Calculated properties

tungsten molybdenum fluoride WMo₇F₄₈ [Im3̄m], (310) surface
functional: r2SCAN+rVV10
surface energy: 0.03 J/m2

cobalt aluminum silicide CoAlSi [P2₁/m]
functional: DFT (r2SCAN)
volume: 13.4 Å³/atom

Ca-Cu-Sn compound CaCu₄Sn₂ [I4/mcm], (310) surface
functional: DFT (r2SCAN)
surface energy: 0.86 J/m2

TlPbCuAs2S5 [P-1], (111) surface
functional: DFT (r2SCAN)
adsorption energy of whole N2 in r2SCAN: -0.06 eV

Ba16AsP7O24N8 [Cm]
functional: r2SCANh
calculated band gap with spin-orbit coupling: 4.81 eV
density: 5.49 g/cm³
energy above competing phases: 9 meV/atom

Fe₂O(PO₄) [C2/c], face: (0 2 1)
functional: r2SCAN+U
overpotential of oxygen evolution: 1.25 V
free energy of the step from OH to O: 2.48 eV
free energy of adsorbed OH: 0.15 eV

Hg12Sn [Im-3]
functional: r2SCAN+rVV10
formation energy: 0.03 eV/atom

Ba₈Zn₇Mo(CO₃)₈F₁₆ [Pm]
functional: DFT (r2SCAN)
density: 5.02 g/cm³
energy above competing phases: 63 meV/atom
cohesive energy: 5.26 eV/atom

barium praseodymium tantalum oxide Ba₂PrTaO₆ [R3̄]
functional: the study of doping limits (r2SCAN, against HSE06's band edges)
p-type doping limit above the valence-band top: 1.22 eV
n-type doping limit below the conduction-band bottom: 0.16 eV

hexagonal Gd₂O₂S [P3̄m1]
functional: r2SCAN+rVV10
formation energy: -3.48 eV/atom
lab value: formation enthalpy = -1744 kJ/mol (powder, average of compiled experimental values)

LaRhIn [P-62m]
functional: DFT (r2SCAN)
density: 8.49 g/cm³
energy above competing phases: 14 meV/atom
cohesive energy: 4.73 eV/atom
states at Fermi level: 0.77 per eV per atom

hafnium tantalum germanide HfTaGe [Pnma]
functional: r2SCAN+rVV10
elongation of the equilibrium shape: 1
flatness of the equilibrium shape: 1.04
share of the equilibrium shape on its main form of face: 30 %
mean surface energy of the equilibrium shape: 2.56 J/m²
formation energy of a 5 nm particle: -0.303 eV per atom
sphericity of the equilibrium shape: 0.95

CaMn2F6 [P-31m]
functional: hybrid DFT (HSE06)
calculated band gap: 4.83 eV

gahnite (ZnAl₂O₄)
functional: r2SCAN+U
density: 4.62 g/cm³
energy above competing phases: -66 meV/atom
lab value: density = 4.607 g/cm³ (spinel, X-ray density from cell)

Hf-Ta-Mn compound Hf₂TaMn₃ [P6₃/mmc]
functional: DFT (r2SCAN)
density: 11.67 g/cm³
energy above competing phases: 12 meV/atom
cohesive energy: 5.19 eV/atom
states at Fermi level: 0.75 per eV per atom

CaCu5-type GdFe5 [P6/mmm]
functional: DFT (r2SCAN)
bulk modulus: 118 GPa